DFT results

Compound & Space group & Case & Theory & Remark & Result & measured \\
\hline
Hf₂Ta₂C₃ & C2/m & (311̄) slab & r²SCAN & - & γ_surf 2.14 J/m2 & - \\
Fe₆Co & R3̄m & - & r²SCAN & - & lowest antisite pair formation energy -0.07 eV & - \\
Cu₁₆OsMo₇O₃₂ & P1 & - & HSEsol & - & theoretical band gap E_g 1.51 eV & - \\
TiW₇S₁₆ & R3m & - & HSE06+D3 & - & magnetization M 0.00 μB/atom & - \\
scheelite-type calcium molybdenum oxide & - & - & G₀W₀@r2SCAN & - & theoretical QP gap at the G0W0 level 5.67 eV & band gap = 4.76 eV (single crystal, optical absorption edge) \\
MgHfN2 & I41/amd & - & DD-r2SCANH with spin-orbit coupling & - & offset of the lowest direct gap above the band gap computed with DD-r²SCANH 0.00 eV & - \\
BiInO₄ & Cmmm & - & HSE & - & theoretical band gap E_g 0.80 eV & - \\
Y₂TlTe & Cmcm & - & r2SCAN+rVV10 & - & modulus of rigidity (G) 36 GPa; Young's modulus 91 GPa & - \\
KNaGeO₃ & Pna2₁ & - & HSE & - & enthalpy of formation -1.81 eV per atom & - \\
Ag₂ZnSiTe₄ & I4̄ & - & the study of doping limits (r2SCAN+rVV10, against HSE06's band edges) & - & n-type doping limit (E_CBM − E_F) 0.99 eV; VBM-referenced Fermi energy at the hole-doping limit 0.02 eV & - \\
ScMgIn & P-62m & - & r²SCAN & - & magnetization M 0.00 μB/atom & - \\
Tl2Cu2ZrTe4 & C222 & (010) surface, slab: large & r2SCAN+rVV10 & - & ΔE_ads of sulfur calculated with this attempt's density functional -0.08 eV & - \\
SrAu₂P₄ & Fddd & - & r²SCAN & - & crystallographic density D_x 6.44 g/cm3; signed distance to the hull of all other phases (positive above) 22 meV/atom; cohesive energy E_c 3.68 eV per atom & - \\
BaMg₁₅Se₈S₈ & Fmm2 & spin-paired calculation & r2SCANh & - & crystallographic density D_x 2.85 g/cm3 & - \\
YSc₂Mg₂ & Cmcm & - & GGA-PBEsol & - & V/N 24.4 Å^3/atom & - \\
U3Fe2Ge7 & Cmmm & neutral Fe vacancy & r²SCAN & - & ΔM_tot per vacancy 1.19 Bohr magnetons & - \\
Hg₈Cd₇NbTe₈Se₈ & P1 & - & r2SCAN+rVV10 & the magnetic order is undecided & largest atom-resolved magnetic moment 1.29 Bohr magnetons; magnetisation μ_0M 0.03 T; unsigned degree of spin polarisation at E_F 47 %; E(lowest non-FM order) − E(FM) -1 meV per magnetic atom & - \\
TcSb₂ & Pnnm & - & r²SCAN & - & magnetization M 0.33 μB/atom & - \\
PbSb₂Te₄ & R3̄m & - & r2SCAN+rVV10 & - & theoretical band gap E_g 0.47 eV & - \\
Zn₂TeI₃ & P2₁/c & - & G0W0 with spin-orbit coupling & - & theoretical band gap E_g 3.27 eV & - \\
barium copper sulfide fluoride & P4/nmm & - & HSE & - & theoretical band gap E_g 2.75 eV & band gap = 3.2 eV (298 K, bulk sample, undoped) \\
Mo2RuB2 & P4/mbm & - & r²SCAN & - & V/N 11.1 Å^3/atom & - \\
ScGaO₃ & Pm3̄m & - & HSE & - & theoretical band gap E_g 2.70 eV & - \\
Ca₂Al₃Ge & Cm & - & r²SCAN & - & crystallographic density D_x 2.94 g/cm3; signed distance to the hull of all other phases (positive above) 79 meV/atom; cohesive energy E_c 3.52 eV per atom; electronic DOS g(E_F) 0.40 per eV per atom & - \\